Task: estimate the GGA-PBE result for a (010)-oriented surface of FeNiB<sub>2</sub> (iron nickel boride) [Pmc2<sub>1</sub>] (11.7 Å film) (remark: doubtful: it includes the strain energy of another functional's geometry).
Answer: surface energy γ 2.70 J m-2

Task: estimate the GGA-PBEsol result for Ti at the W position (TiW) in WMn<sub>2</sub>Sn intermetallic [Fm-3m] (25% Ti).
Answer: total magnetic moment per cell 0.000 Bohr magnetons and maximum spin magnetic moment on a single atom 0.000 Bohr magnetons

Task: estimate the DFT-LDA result for a (111)-oriented surface of cuprite dicopper oxide (9.9 Å film).
Answer: E<sub>vac</sub> − E<sub>VBM</sub> 5.25 eV
In experiments on it, the ionisation energy is 5.62 eV (cuprite, simple cubic, (111) face, 300 K, photoemission with 6 eV laser light).

Q: What does GGA-PBEsol give for Ga at the Sn position (GaSn) in SnSi<sub>9</sub> (tin silicide) [I-4m2] (1 in 5)?
A: The unit cell dimension a is 3.896 Å, the cell parameter along the c axis is 27.88 Å, the average of the 4 shortest interatomic distances from the doping site is 2.405 Å and the ΔV<sub>atom</sub>/V<sub>atom</sub> is -0.832 %.

Task: estimate the GGA-PBEsol result for ScRh3B [Pm-3m].
Answer: near-Fermi-level density of states (DOS, window half-width ≈ 0.4 eV) 0.511 states/eV per atom

Task: estimate the r2SCAN+SOC result for a (10-10)-oriented surface of TiTaN<sub>2</sub> (titanium tantalum nitride) [P-3m1] (10.2 Å film) (remark: doubtful: it includes the strain energy of another functional's geometry).
Answer: surface energy γ 2.02 J m-2

Task: estimate the DFT-LDA result for a (100)-oriented surface of Ni<sub>3</sub>Fe intermetallic [I4/mmm] (7.0 Å film).
Answer: E<sub>vac</sub> − E<sub>F</sub> 5.06 eV

Task: estimate the DFT-LDA result for a neutral Mo-on-Zr antisite in C15 ZrMo2 [Fd-3m] (24-atom cell).
Answer: near-Fermi-level density of states (DOS, window half-width ≈ 0.4 eV) 0.706 states/eV per atom